Calculated properties

At the PET-MAD-S 1.6 (machine-learned potential) level, trigonal lithium niobate (-3% biaxial strain in the (0001) plane) shows a lowest zone-centre optic mode frequency (negative when imaginary) of 168.8 cm^-1.
At the r2SCAN level, ZrTiC2 (P4/mmm) shows a second-order elastic constant C33 of 494.9 GPa, a second-order elastic constant C44 of 171.8 GPa, a ν_H of 0.203, an isotropic aggregate V_P of 9.045 km/s, a v_t (polycrystal) of 5.521 km/s and a Debye temperature derived from elastic moduli of 799.0 K.
At the r2SCAN level, a freestanding sheet of WSSe (-2% biaxial strain in its plane) shows a theoretical minimum direct band gap of 2.088 eV.
According to LDA, a freestanding sheet of TiSeTe (+2% uniaxial strain along a shortest lattice vector) (remark: doubtful) has a vacuum work function of 5.20 eV.
In experiments on unstrained Pt (Fm-3m), the volume is 15.09 Å³/atom (diffraction). According to GFN1-xTB (tight binding), Pt (Fm-3m) (-1% biaxial strain in the (001) plane) has a V/N of 17.3 Å³ per atom.
According to optB88-vdW, YCd3 (Fm-3m) (at 2 GPa) has a DOS within ~0.2 eV of E_F of 0.339 states/eV per atom and a mean carrier speed at the Fermi energy of 8.130 10⁵ m/s.
At the PBEsol+D3 level, TlBi (R-3m) shows a DOS within ~0.2 eV of E_F of 0.581 states/eV per atom.
At the PET-MAD-S 1.6+D3(BJ) (machine-learned potential) level, Sb4SeTe5 (C2/m) shows a heat of formation of -0.18 eV/atom.
According to PBEsol, CdZnS2 (P3m1) (P3m1 order with 38% unlike pairs) has a theoretical band gap of 1.18 eV.
In experiments on Al0.5Ga1.5O3 (alloy, monoclinic beta, C2/m), the band gap is 5.15 eV (film, XPS energy loss onset). At the r2SCAN level, Ga3AlO6 (R3) (-0.8% biaxial strain in the (0001) plane) shows a theoretical minimum direct band gap of 4.488 eV.
According to r2SCAN, La2Pd3IrSi4 (P4mm) has a DOS within ~0.2 eV of E_F of 0.492 states/eV per atom.
At the PBE level, VAlB4 (Pmmm) shows a heat of formation of -0.35 eV/atom.
At the PBE level, HgZnSSe (R3m) shows a lowest zone-centre optic mode frequency (negative when imaginary) of 35.97 cm^-1.
At the PET-OMat-S (machine-learned potential) level, PbSnSSe (Pmm2) (-3% uniaxial strain along [001]) shows an E_strained − E_unstrained of 2.437 meV/atom and a uniaxial stress σ (positive in tension) of -0.941 GPa.
At the EAM (force field) level, TiWCu2 (P4mm) (remark: doubtful: it relaxed to a cell whose proportions differ from the given one's by over 8%) shows a compression modulus of 158 GPa.
According to PBE, Ti3NiSi4 (Pm) has a DOS within ~0.2 eV of E_F of 0.482 states/eV per atom.
At the PBEsol level, AgMnO2 (Cmcm) shows a heat of formation of -1.13 eV/atom.
At the PBE+D3(BJ) level, HfSSe (C2/m) shows a m_h* (harmonic average over directions) of 0.278 m0.
At the PBEsol level, MoTi3NbN5 (I4mm) shows a V/N of 9.7 Å³ per atom.
According to PBE+D3(BJ), SnPt2S6 (P-3m1) (+2% biaxial strain in the (0001) plane) has a theoretical minimum direct band gap of 1.003 eV.
According to PBEsol, Cs2RuCl6 (Fm-3m) (+0.75% uniaxial strain along [001]) has a net magnetization of 0.22 μB per atom.
According to PBE, Ba3SnTi2O9 (P4/mmm) (remark: doubtful) has a m_h* (harmonic average over directions) of 1.201 m0.
According to AM05+U, TiBiSc2O6 (R32) (at 6 GPa) has a maximum spin magnetic moment on a single atom of 0.440 μ_B.
In the lab, In (phase not stated) shows a band gap of 0 eV (a metal, no gap). According to PBE+SOC, In (R-3m) has a theoretical band gap of 0.00 eV.
According to PBE, HfZr2TiO8 (I-42m) (-1.6% uniaxial strain along [001]) has a unit-cell parameter a of 5.078 Å, a unit-cell edge length c of 10.37 Å, a mass density of 6.668 g/cm³, a mean NN distance of 1.991 Å, a d_min(Ti–first shell) of 1.861 Å and a distance from Ti to its farthest first-shell neighbor of 1.861 Å.
According to PBEsol, InBN2 (P3m1) (remark: doubtful: the gap is so narrow that the bands may be inverted) has a m_h* (harmonic average over directions) of 0.190 m0.
At the PET-OMAD-S+D3(BJ) (machine-learned potential) level, Ga2AlAs3 (P3m1) (+2.4% biaxial strain in the (0001) plane) shows a lowest zone-centre optic mode frequency (negative when imaginary) of 52.05 cm^-1.
According to AM05, Cs3BiSbBr9 (P3m1) (+3.38% shear strain between [11-20] and [1-100]) has an average electron effective mass of 0.37 m0.
At the PBE level, Ba2ScTaO6 (P4/mmm) shows a m_h* (harmonic average over directions) of 1.579 m0.
According to MEAM (force field), nickel (+1.5% biaxial strain in the (111) plane) has an E_strained − E_unstrained of 5.812 meV/atom and a ⟨σ_∥⟩ (tension positive) of 5.457 GPa.
According to SevenNet-0 (machine-learned potential), TiTaCo6 (P4/mmm) (-3% uniaxial strain along [100]) has a V/N of 11.8 Å³ per atom.
At the optB88-vdW level, HfTiNbN3 (P-3m1) (remark: doubtful: it includes the strain energy of another functional's geometry) shows a heat of formation of -1.71 eV/atom.